Calculated properties

WMoS₂Se₂ (Pm), 2D form, 2-layer-thick film / rev-vdW-DF2 / cleavage energy Ecl 0.42 J/m^2
PtPd₂ (P3̄m1), Pb_Pt defect, Pb doping level: 11.1% / GGA-PBE (remark: doubtful) / density of states within about 0.4 eV of the Fermi energy 1.369 states/eV per atom
InGaO3 (R32) / GGA-PBE / ω_max(Γ) of the simulation cell 598.0 cm-1
cadmium thioaluminate (CdAl₂S₄) (I4₁/amd), In_Cd defect, 1 in every 4 substituted / vdW-DF2 (remark: doubtful: it includes the strain energy of another functional's geometry) / ΔE_sub 1.45 eV
In₂Al₅(100) (C2/m), 8.9 Å slab / GGA-PBEsol (remark: doubtful: it includes the strain energy of another functional's geometry) / E_surf 0.89 J/m^2
HfZrTi₄N₆ (C2/m) / MACE-MPA-0 (machine-learned potential) / Hill-averaged shear modulus GH 131.0 GPa / VRH Young's modulus 335.2 GPa / Voigt-Reuss-Hill Poisson ratio ν_VRH 0.279 / polycrystalline longitudinal sound velocity 7.701 km s⁻¹ / S-wave velocity of the polycrystalline material 4.263 km s⁻¹ / Debye temperature derived from elastic moduli 646.5 K
HfZr₃O₈ (I4̄2m), V_O× defect (next to 1 Hf and 1 Zr), vs. pure elements, 24 atoms/cell / GGA-PBE / E_form 5.89 eV
HfZrTi₂Si₈ (Cm), Hfᵢ× defect, periodic cell with 24 atoms / r²SCAN (remark: doubtful: a label or description may not fit the structure that was computed) / density of states within about 0.4 eV of the Fermi energy 0.412 states/eV per atom
wurtzite AlN (P63mc) / HSE06+D3(BJ) / theoretical energy gap 5.49 eV [experimental value: band gap = 6.3 eV (direct)]
WSSe (P6̄m2) / GGA-PBE / theoretical largest gap near EF 0.567 eV / theoretical E_LUMO − E_HOMO 0.567 eV [experimental value: WSSe (P3m1): optical gap = 1.84 eV (film, 1 layer, photoluminescence band centre)]
MgCdHgZnTe₄ (I4̄) / GGA-PBE / mean atomic volume 33.9 Å^3/atom
PdNiSi₂(100) (P2₁), 9.0 Å slab / GGA-PBEsol / electron work function 4.97 eV